Y3NbO7 (Cmcm)
functional: HSE06 hybrid DFT
calculated smallest direct gap: 4.439 eV
hole mass (harmonic mean over directions): 1.903 m_e

AuGaS2 (P42/m)
functional: HSE06 hybrid DFT
calculated smallest direct gap: 4.459 eV
shear modulus (Hill average): 5.67 GPa
Young's modulus (Hill average): 14.03 GPa
elastic constant C11: 17.37 GPa
elastic constant C12: -4.31 GPa
elastic constant C13: 5.17 GPa

ScBr2I (C2/m)
functional: RS-DDH
calculated smallest direct gap: 4.493 eV

ordered Li3As0.5Sb0.5 (No. 187)
functional: HSEsol
calculated smallest direct gap: 2.217 eV
hole mass (harmonic mean over directions): 0.407 m_e

Pb2CaB6O12 (R-3), -0.75% biaxial strain in the (0001) plane
functional: r²SCAN+rVV10
calculated smallest direct gap: 4.781 eV

ScNa2SbS4 (No. 10)
functional: rMS-RPBEl
calculated smallest direct gap: 1.829 eV

PbIn2Cl2Br2 (No. 12), +1.2% biaxial strain in the (001) plane
functional: DD-r²SCANH
calculated smallest direct gap: 2.987 eV

ScB3N4 (No. 38)
functional: GGA-PBEsol
calculated smallest direct gap: 2.233 eV

Ge2S3H2 (No. 148), -0.75% biaxial strain in the (0001) plane
functional: HSE06+D3
calculated smallest direct gap: 3.797 eV
energy relative to the unstrained cell: 0.102 meV/atom
mean in-plane stress, positive in tension: -0.104 GPa

LiNbO3-type magnesium titanate, +0.75% uniaxial strain along [1-100]
functional: HSE06 hybrid DFT
calculated smallest direct gap: 5.367 eV
hole mass (harmonic mean over directions): 1.947 m_e
energy relative to the unstrained cell: 0.460 meV/atom
uniaxial stress, positive in tension: 1.931 GPa
measured: unstrained MgTiO3 (geikielite, R-3): band gap 3.7 eV

NbTaLa2O8 (No. 5), +1.6% biaxial strain in the (100) plane
functional: HSE06 hybrid DFT
calculated smallest direct gap: 5.666 eV

α-ruthenocene (C10H10Ru), +4.5% shear strain between [100] and [001]
functional: r²SCAN50
calculated smallest direct gap: 8.433 eV

LiSr2O2I (No. 166)
functional: HSEsol
calculated smallest direct gap: 3.217 eV

lithium scandate (No. 166)
functional: PBEsol+U
calculated smallest direct gap: 3.844 eV

InAlB8P6Sb4 (No. 6), +2% uniaxial strain along [010]
functional: M06-SX
calculated smallest direct gap: 0.927 eV

orthorhombic barium disilicide, +3.6% biaxial strain in the (100) plane
functional: HSE06 hybrid DFT
calculated smallest direct gap: 1.377 eV
measured: BaSi2 (Pnma): smallest direct gap 1.39 eV (film, 500 nm, 295 K, direct absorption edge from photocurrent spectrum)